{"compound": "TeSe2", "space_group": "C2, #5", "system": "+1.6% [010] uniaxial strain", "method": "HSE06+D3", "volume [Å3/atom]": 30.7}
{"compound": "zircon-type LuPO4", "space_group": "I41/amd", "system": "-1.5% uniaxial strain along [001]", "method": "PBEsol", "lowest ω_opt(Γ) (< 0 if imaginary) [1/cm]": 110.5, "lattice thermal conductivity (κxx + κyy + κzz)/3 at room temperature [W/(m K)]": 14.89, "κ_lat ⊥ c at room temperature [W/(m K)]": 13.28, "lattice thermal conductivity parallel to c (300 K) [W/(m K)]": 18.10, "isotopically pure lattice thermal conductivity κ_pure at room temperature, averaged over x, y and z [W/(m K)]": 14.90, "expt.": "unstrained LuPO4 (I41/amd): thermal conductivity = 11.97 W/(m K) (polycrystal, 98% dense, 293 K, from thermal diffusivity and specific heat)"}